First-principles data

[non-SCC DFTB (tight binding)] SiO2 (space group Pccn), +1.6% biaxial strain in the (100) plane, other dimensions held: strain energy = 6.160 meV per atom, average in-plane stress (tensile positive) = 4.625 GPa
[HSE06@PBE] monoclinic InGa2N3 (space group Cm): calculated min. direct gap = 1.865 eV
[r²SCAN] FeSiO3 (space group C2/c): maximum site-projected spin moment = 3.690 μB
[GGA-PBEsol] tetragonal Pb2HfSnO6 (space group P4mm): harmonic mean of the directional hole effective masses = 0.650 mₑ
[GGA-PBE] PbFCl-type CaFCl, +3.6% (100) biaxial strain, out-of-plane dimension fixed: lowest optical-branch frequency at the BZ center (negative for an imaginary mode) = 93.09 1/cm, mean high-frequency relative permittivity = 2.922, directionally averaged long-wavelength refractive index = 1.709; vs observed: unstrained CaFCl (rorisite, P4/nmm): refractive index 1.668 (at 589 nm, in the basal plane)
[GGA-PBE] cubic ZnCo2Ge (space group Fm-3m), in the FeCo2Ge lattice: magnetic moment per atom = 0.09 μB/atom
[GGA-PBE] tetragonal TiNiSi2 (space group P4/mmm), (001)-plane biaxial strain: +1%: D(E) averaged from about 0.2 eV below to about 0.2 eV above E_F = 0.476 states/eV per atom, avg. Fermi velocity v_F = 4.263 10⁵ m/s, strain energy = 1.985 meV per atom, average in-plane stress (tensile positive) = 2.573 GPa
[PET-OMAD-S (machine-learned potential)] monoclinic Nb4AlSiC2 (space group Pm), under 20 GPa pressure: average volume per atom = 12.6 Å³/atom
[CHGNet 0.3.0 (machine-learned potential)] FeSi-type RuSi (space group P213), +1.5% biaxial strain in the (001) plane, other dimensions held: strain energy = 4.586 meV per atom, average in-plane stress (tensile positive) = 3.503 GPa
[HSE] TiVS4, ultrathin sheet (remark: doubtful): maximum site-projected spin moment = 1.241 μB
[PBE+D3] trigonal aluminium antimonate (space group P3121), (0001)-plane biaxial strain: +1.5%: strain energy = 1.061 meV per atom, average in-plane stress (tensile positive) = 0.729 GPa
[HSE06@PBE] chlorargyrite (silver monochloride), (111)-plane biaxial strain: -1%: calculated E_g = 2.34 eV; vs observed: unstrained AgCl (Fm-3m): band gap 3.2 eV (298 K)
[GGA-PBEsol] cubic BaAl2 (space group Fd-3m): D(E) averaged from about 0.2 eV below to about 0.2 eV above E_F = 0.564 states/eV per atom, Hill shear modulus = 33.70 GPa, Young's modulus (Voigt–Reuss–Hill average) = 81.51 GPa, single-crystal elastic constant C11 = 90.48 GPa, single-crystal elastic constant C12 = 24.91 GPa, single-crystal elastic constant C44 = 34.32 GPa
[rev-vdW-DF2] hexagonal MoVP2I2 (space group P-6m2), under 1 GPa pressure (remark: doubtful): magnetic moment per atom = 0.34 μB/atom
[PBE+D3(BJ)] cubic gallium monoarsenide (space group Fm-3m), in the InAs lattice: D(E) averaged from about 0.2 eV below to about 0.2 eV above E_F = 0.690 states/eV per atom, avg. Fermi velocity v_F = 8.437 10⁵ m/s
[r²SCAN] monoclinic calcium metavanadate (space group C2/m): calculated E_g = 3.02 eV
[r2SCAN+SOC] tetragonal PtCdSeTe (space group P4/mmm): E_f = -0.25 eV atom⁻¹
[PBE+D3(BJ)+SOC] cubic indium mononitride (space group F-43m): average volume per atom = 16.1 Å³/atom; vs observed: InN (P63mc): volume 15.39 Å³/atom (diffraction)
[r²SCAN] trigonal GaAlAs2 (space group P3m1), (0001)-plane biaxial strain: +3.6%: average volume per atom = 24.2 Å³/atom
[PW91] orthorhombic Al2AsSb (space group C222) (remark: doubtful: it includes the strain energy of another functional's geometry): E_f = -0.35 eV atom⁻¹
[GGA-PBEsol] AgYOS (space group Pmm2) (remark: doubtful): mean high-frequency relative permittivity = 7.253, directionally averaged long-wavelength refractive index = 2.693
[GGA-PBE] tetragonal zirconium disulphide (space group P42/nmc) (remark: without LO-TO splitting): highest phonon wavenumber at q = 0 (without LO–TO splitting) = 361 1/cm; vs observed: ZrS2 (P-3m1): highest zone-centre phonon 335 cm⁻¹ (Raman at room temperature)
[GGA-PBEsol] orthorhombic Li2TaNbO6 (space group Pmm2): Θ_D (elastic) = 530.3 K
[r²SCAN] cubic Ba3WS6 (space group Fm-3m): average volume per atom = 29.0 Å³/atom
[GGA-PBE] tetragonal HfZrGe2O8 (space group I-4), (100)-plane biaxial strain: +1%: unit-cell parameter c = 10.76 Å, D_calc = 6.932 g/cm^3, mean nearest-neighbour distance = 1.864 Å, shortest bond length from Ge to its first coordination sphere = 1.806 Å, maximum first-shell bond length around germanium = 1.811 Å, ε_⊥ (normal to the (100) plane) = -0.779 %
[GGA-PBE] cubic Sr2ZrHfO6 (space group Fm-3m): average electron effective mass = 0.48 mₑ
[r²SCAN] Cr2I2ClBr3, sheet, -0.5% biaxial strain in its plane: mean nearest-neighbour distance = 2.509 Å, thickness between the outermost atoms = 3.123 Å, shortest bond length from Cl to its first coordination sphere = 2.371 Å, maximum first-shell bond length around chlorine = 2.371 Å
[PET-MAD-S 1.6 (machine-learned potential)] monoclinic NbW2Mo2 (space group Cm), (001)-plane biaxial strain: +2.4%: average volume per atom = 16.7 Å³/atom
[PET-MAD-S 1.6 (machine-learned potential)] rhombohedral Mg5S4Se (space group R3m) (remark: without LO-TO splitting): highest phonon wavenumber at q = 0 (without LO–TO splitting) = 410 1/cm
[HSE06@PBE] trigonal MgI2O6 (space group P3), (0001)-plane biaxial strain: +1.6%: calculated E_g = 4.65 eV
[MACE-MPA-0 (machine-learned potential)] orthorhombic Nb3Hf2C2N3 (space group Imm2): average volume per atom = 11.4 Å³/atom
[GGA-PBE] TaMoTe4, ultrathin sheet: D(E) averaged from about 0.2 eV below to about 0.2 eV above E_F = 0.725 states/eV per atom